First-principles data

* Lu₃NiGa₂Al₃ (space group P-62m), in the Sc₃NiGa₂Al₃ lattice: PBEsol D(E) averaged from about 0.2 eV below to about 0.2 eV above EF 0.265 states/eV per atom
* MgLi₂SiS₂Se₂ (space group P1): PET-MAD-S 1.6 (machine-learned potential) volume per atom 21.6 Å³/atom
* Mn₃Si₂ (space group R-3m): SCAN+rVV10 D(E) averaged from about 0.2 eV below to about 0.2 eV above EF 0.555 states/eV per atom, spin polarisation of the electronic states near the Fermi level 10.63 %, largest atomic spin magnetic moment 1.836 Bohr magnetons
* CsIBr₆ (space group P-1): PBEsol (remark: doubtful) hole conductivity effective mass (directional harmonic mean) 1.249 m0
* Ag₂CdSiSeTe₃ (space group Cm), Cm ordering, 50% unlike pairs: HSE06 volume per atom 30.1 Å³/atom
* In₇AlP₈ (space group Pmm2): LDA calculated band gap 0.00 eV
* VS₂H (space group R3m): rVV10 hole conductivity effective mass (directional harmonic mean) 2.955 m0, modulus of rigidity (Hill average) 31.97 GPa, E_Hill 80.86 GPa, C11 205.4 GPa, C12 67.24 GPa
* WIr (space group Cmmm): r2SCAN D(E) averaged from about 0.2 eV below to about 0.2 eV above EF 0.689 states/eV per atom, average Fermi velocity 4.198 10⁵ m/s
* TaRuCoGa (space group F-43m), +2% biaxial strain parallel to (111), zero out-of-plane strain: PBEsol+DMFT largest persistent d-electron local moment in the paramagnet 0.614 Bohr magnetons, largest equal-time local magnetic moment of any d shell 1.509 Bohr magnetons, quasiparticle mass renormalisation 1.847
* C₃Si₇ (space group Cm): r2SCAN unit-cell edge length a 11.43 Å, unit-cell edge length b 3.298 Å, c-axis length 8.317 Å, calculated density 2.844 g/cc, average nearest-neighbor distance 1.993 Å, lattice angle β of the conventional cell 119.9 °
* MgB₂S₄ (space group I4/m): LDA calculated band gap 1.90 eV
* In2Ga4P3Sb3 (space group P3m1): r2SCAN volume per atom 26.3 Å³/atom
* FeCoPd₆ (space group P4/mmm), 2.5 GPa: PBEsol magnetic moment 0.90 Bohr magnetons per atom
* Y₂NiZn₃ (space group Pmm2): PBEsol enthalpy of formation -0.39 eV/atom
* Mg₂PtPd₃ (space group Cmmm): HSE12s volume per atom 15.4 Å³/atom
* Pt₇In₃ (space group C2/m): vdW-DF-cx calculated band gap 0.00 eV
* ScInC₃N₆ (space group Cm): r2SCAN volume per atom 11.6 Å³/atom
* SmNiRuGe₂ (space group I-4m2), 3 GPa: MVS D(E) averaged from about 0.2 eV below to about 0.2 eV above EF 1.171 states/eV per atom, spin polarisation of the electronic states near the Fermi level 64.01 %, largest atomic spin magnetic moment 5.337 Bohr magnetons
* SnSe (tin monoselenide) (space group Pm-3m): optPBE-vdW volume per atom 25.8 Å³/atom; vs measured: SnSe (Fm-3m): volume 27.27 Å³/atom (diffraction)
* cubic magnesium germanide: vdW-DF2 volume per atom 22.8 Å³/atom
* Mo₄Ir₂PtAg (space group Pmm2), biaxially strained by +2.25% in the (001) plane: optB88-vdW calculated band gap 0.00 eV
* Ta₃WC₄ (space group Pm-3m): r2SCAN D(E) averaged from about 0.2 eV below to about 0.2 eV above EF 0.343 states/eV per atom
* Hg₂GeS₄ (space group I-42m): HSE06 calculated band gap 2.08 eV
* SiGe₄C₃ (space group I-42m), biaxially strained by +3% in the (100) plane: vdW-DF volume per atom 15.9 Å³/atom
* C₄H₆I₂N₂Zn (space group Cmcm): SevenNet-0+D3(BJ) (machine-learned potential) (remark: without LO-TO splitting) highest Γ-point phonon frequency 3112 cm⁻¹
* C10H4Cl2N4Se4 (space group P21/c), on the lattice of C10H4Cl2N4S4: vdW-DF2 calculated band gap 1.24 eV
* RhPd₂Pt₂ (space group C2/m): SCAN+rVV10 D(E) averaged from about 0.2 eV below to about 0.2 eV above EF 1.734 states/eV per atom
* La4PTe2Se (space group P2/m): PBEsol lowest zone-centre optic mode frequency (negative when imaginary) 63.68 cm⁻¹
* Cs₂KYBr₆ (space group Fm-3m), biaxially strained by +1.2% in the (001) plane: PET-OMAD-S+D3(BJ) (machine-learned potential) E_strain 1.565 meV/atom, mean in-plane stress (negative in compression) 0.540 GPa
* Ti₂FeN (space group P6₃/mmc): r2SCAN (remark: doubtful) B0 137 GPa
* BaCaMn4As4 (space group Pm): r2SCAN (remark: not the ground state) calculated band gap 0.00 eV
* Ba2RuPbS6 (space group P4/mmm), at 2 GPa: mBEEF (remark: doubtful) spin polarisation of the electronic states near the Fermi level -54.80 %